Computed values

LiSrSb (P4/nmm, tetragonal) was studied in HISS+SOC, where its calculated Eg equals 1.27 eV.
Ag2SCl6 (C2/m, monoclinic) was studied in r²SCAN, where its me* equals 0.83 m_0.
Sc3C (P63/mcm) was studied in SevenNet-0 (machine-learned potential), where its G_VRH equals 25.47 GPa, its Hill-averaged Young's modulus equals 69.10 GPa, its elastic stiffness constant C11 equals 123.2 GPa, its elastic stiffness constant C12 equals 66.37 GPa, its elastic stiffness constant C13 equals 52.41 GPa and its elastic stiffness constant C33 equals 134.6 GPa.
Al4NAs2Sb (I-4) was studied in GGA-PBEsol, where its compression modulus equals 84 GPa.
Within r2SCAN+rVV10, In2Ga2As2PSb (Cmm2, orthorhombic) is found to have a calculated Eg of 0.16 eV.
Within r²SCAN, Mg4RhPd2Au (R-3m, rhombohedral) (under uniaxial strain of +1% in the [0001] direction) is found to have a density of states within about 0.2 eV of the Fermi energy of 0.401 states/eV per atom, a total energy per atom referenced to zero strain of 0.763 meV per atom and a uniaxial stress σ (positive in tension) of 1.548 GPa.
GaAl2P3 (Immm) was studied in HSE03, where its calculated Eg equals 0.00 eV.
Cd4ZnSeTe4 (I-4m2) (-1.5% biaxial strain in the (001) plane) was studied in r²SCAN, where its lowest q = 0 optical phonon frequency ν_opt (minus sign if imaginary) equals 28.74 cm-1.
Within LDA, MgMoAu2 (P4/mmm, tetragonal) is found to have a volume per atom of 16.0 Å3/atom.
Within HSE12s, Ti6InSn2 (P-62m, hexagonal) is found to have a density of states within about 0.2 eV of the Fermi energy of 0.567 states/eV per atom.
K3RbSnGeAs4 (P1) was studied in LDA (remark: doubtful: it includes the strain energy of another functional's geometry), where its ΔH_mix relative to K3RbGe2As4 (Cm) and K3RbSn2As4 (Cm) equals 4.031 meV per atom.
Hg2SnPbS2 (Pm, monoclinic) was studied in GGA-PBEsol, where its volume per atom equals 25.8 Å3/atom.
Within GGA-PBEsol, Mg2Zn2STe3 (Pm, monoclinic) is found to have a volume per atom of 27.9 Å3/atom.
Within r²SCAN, Na2ScSbS4 (P2/m, monoclinic) (remark: without LO-TO splitting) is found to have an ω_max(Γ) of 300 cm-1.
Within GGA-PBEsol, RbLiZnF6 (P312, trigonal) is found to have an elastic stiffness constant C44 of 12.65 GPa, a ν_VRH of 0.351, a polycrystalline P-wave velocity of 3.459 km/s, a transverse elastic wave velocity in the polycrystal of 1.658 km/s and a Debye temperature derived from elastic moduli of 222.8 K.
Within HSE, scheelite-type CaMoO4 (I41/a) (+2% biaxial strain in the (001) plane, other dimensions held) is found to have a calculated Eg of 4.91 eV. Measurements on unstrained CaMoO4 (I41/a) find a band gap of 3.87 eV (powder, optical band gap).